| formula | symmetry | system | theory | cell volume per atom [A^3/atom] | lab value |
|---|---|---|---|---|---|
| MgTi3Ir2NiIn2 | Amm2 | - | HSE | 16.1 | - |
| antiperovskite Ca3SnO | No. 221 | - | optB88-vdW | 22.3 | volume 22.59 Å³/atom (diffraction) |
| B6PAs3Sb2 | No. 156 | - | r²SCAN | 14.8 | - |
| Ba6SiGeO2 | No. 121 | under uniaxial strain of +1.5% in the [110] direction | r²SCAN | 31.1 | - |